DFT results

Within MACE-MPA-0+D3(BJ) (machine-learned potential), rhombohedral Al6GaP7 [R3m, No. 160] is found to have a lowest ω_opt(Γ) (< 0 if imaginary) of 49.76 cm-1.
trigonal AlGaPSb [P3m1, No. 156] was studied in PET-MAD-S 1.6 (machine-learned potential), where its V/N equals 25 Å³/atom.
orthorhombic ZrSiO4 (zirconium silicate) [Cmmm, No. 65] (on the lattice of ZrGeO4) was studied in WC, where its harmonic average of the effective mass of holes over crystal directions equals 1.750 mₑ.
Within DFT (LDA), cubic InSc3N4 [Pm-3m, No. 221] (at 15 GPa) is found to have a V/N of 11 Å³/atom.
Within DFT-PBEsol, FeRh2Ni [P-6m2] (remark: doubtful) is found to have a mass density of 11.08 g/cm³, a mean distance to the closest neighbouring atom of 2.509 angstrom, a cell parameter a of 2.615 angstrom, a c of 8.107 angstrom and a mean bond length between the Rh site and its 12 nearest neighbours of 2.571 angstrom.
zinc-blende mercury selenide was studied in DFT-PBEsol (remark: doubtful), where its mass density equals 7.995 g/cm³. In experiments on it, the density is 8.24 g/cm³ (zincblende).
Within DFT-PBE, rhombohedral Zn2Mg3O5 [R-3m, No. 166] (at 8 GPa) is found to have a V/N of 9 Å³/atom.
monoclinic AlInN2 [Cm, No. 8] (+3% uniaxial strain along [100], other dimensions held) was studied in DFT (LDA), where its ΔE vs. the undeformed cell equals 9.210 meV per atom and its longitudinal stress in uniaxial tension (+) or compression (−) equals 8.325 GPa.
Within DFT-r2SCAN, Na2ZnHfO4 [C2/m] (+1.2% shear strain between [010] and [100]) is found to have a ΔE vs. the undeformed cell of 0.252 meV per atom and a shear stress τ of 0.585 GPa.
Within DFT-PBE, trigonal Zn2CdMgO4 [P3m1, No. 156] (-1% uniaxial strain along [11-20]) is found to have a calculated direct band gap of 0.566 eV.
trigonal Pb2Si3C4Ge [P3m1, No. 156] was studied in rSCAN, where its density of electronic states g(E) within roughly 0.2 eV on either side of the Fermi level equals 0.147 states/eV per atom.
B1 lead selenide was studied in revPBE, where its V/N equals 31 Å³/atom. When it is measured, the volume is 28.67 Å³/atom (298 K, diffraction).
Within DFT-PBEsol, orthorhombic barium iodide (+4.5% biaxial strain in the (001) plane) is found to have a V/N of 41 Å³/atom. When unstrained BaI2 (Pnma) is measured, the volume is 42.18 Å³/atom (diffraction).
MgZnSe2 [P4/mmm] (+6.75% shear strain between [110] and [001]) was studied in DFT (LDA) (remark: doubtful), where its density of electronic states g(E) within roughly 0.2 eV on either side of the Fermi level equals 0.161 states/eV per atom.
orthorhombic HfZrSi2 [Pmmn, No. 59] (on the lattice of ZrTiSi2) was studied in DFT-PBEsol, where its density of electronic states g(E) within roughly 0.2 eV on either side of the Fermi level equals 0.389 states/eV per atom.
rhombohedral NiCoSi4 [R-3m, No. 166] (+0.75% uniaxial strain along [11-20]) was studied in optB88-vdW (remark: doubtful: it includes the strain energy of another functional's geometry), where its ΔE vs. the undeformed cell equals -0.600 meV per atom.
Within revPBE, Mg2CdZnSe4 [Pm] (-2% uniaxial strain along [100]) is found to have a ΔE vs. the undeformed cell of 2.123 meV per atom and a longitudinal stress in uniaxial tension (+) or compression (−) of -1.185 GPa.
perovskite potassium zinc fluoride [Pm-3m, No. 221] was studied in WC, where its shear modulus (VRH average) equals 36.14 GPa, its E_VRH equals 94.14 GPa, its elastic tensor component C11 equals 135.6 GPa, its elastic tensor component C12 equals 51.39 GPa and its elastic tensor component C44 equals 32.63 GPa. When it is measured, the shear modulus is 39.2 GPa (perovskite, 295 K, Hill average of measured single-crystal constants, ultrasonic pulse), the C11 is 134.5 GPa, the C12 is 52.7 GPa and the C44 is 38.1 GPa.
A 2D sheet of V2Se3Te (+1.2% biaxial strain in its plane) was studied in MACE-MPA-0 (machine-learned potential), where its ΔE vs. the undeformed cell equals 2.497 meV per atom and its mean in-plane stress (σ_xx + σ_yy)/2 (negative in compression) equals 1.000 N/m.
rhombohedral Ti2CdNiO6 [R3, No. 146] was studied in CHGNet 0.3.0 (machine-learned potential) (remark: without LO-TO splitting), where its top zone-centre optical mode equals 615 cm-1.
PbReO3 [P63mc] was studied in MACE-MPA-0 (machine-learned potential) (remark: doubtful: it relaxed to a cell whose proportions differ from the given one's by over 8%), where its formation energy equals -1.3 eV/atom.
trigonal HfSi3C2Ge2 [P3m1, No. 156] was studied in DFT-r2SCAN, where its density of electronic states g(E) within roughly 0.2 eV on either side of the Fermi level equals 0.254 states/eV per atom.
Within DFT-PBE, MnZn5O6 [P3m1] (-1.5% uniaxial strain along [11-20]) is found to have a total magnetic moment per atom of 0.4 μB per atom.
Within PET-OMAD-S+D3(BJ) (machine-learned potential), InGaS2 [R3m] is found to have a shear modulus (VRH average) of 23.87 GPa, an E_VRH of 60.13 GPa, an elastic tensor component C11 of 102.2 GPa, an elastic tensor component C12 of 34.68 GPa, an elastic tensor component C13 of 17.15 GPa and an elastic tensor component C33 of 55.86 GPa.
Within DFT-PBE, cubic SnZrSrBaO6 [F-43m, No. 216] (-1% biaxial strain in the (001) plane) is found to have a calculated direct band gap of 4.815 eV.
Within DFT (LDA), monoclinic Al3Ga5As4Sb4 [Cm, No. 8] is found to have a calculated band-gap energy of 0.0 eV.
cubic Rb2SiF6 [Fm-3m] (+0.5% uniaxial strain along [001]) was studied in DFT-r2SCAN (remark: doubtful), where its harmonic average of the effective mass of holes over crystal directions equals 9.063 mₑ.
cubic ZnAu [Fd-3m, No. 227] was studied in DFT-PBE, where its density of electronic states g(E) within roughly 0.2 eV on either side of the Fermi level equals 0.257 states/eV per atom and its avg. Fermi velocity v_F equals 14.00 10⁵ m/s.
tetragonal CoBa2S2Br2 [I4/mmm, No. 139] (spins alternating (110) planes) was studied in DFT-PBE, where its V/N equals 28 Å³/atom.
Within DFT (LDA), Cr3MnSi4 [R3] (+0.8% biaxial strain in the (0001) plane) is found to have a perpendicular strain ε_⊥ along the (0001) normal of -0.550 %.
Within GFN1-xTB (tight binding), hexagonal BN (boron nitride) [P-6m2, No. 187] (at 2 GPa) is found to have a V/N of 8 Å³/atom. Experimentally, BN (F-43m) at ambient pressure has a volume of 5.91 Å³/atom (diffraction).
trigonal AlGaInP3 [P3m1, No. 156] was studied in DFT-PBE, where its V/N equals 23 Å³/atom.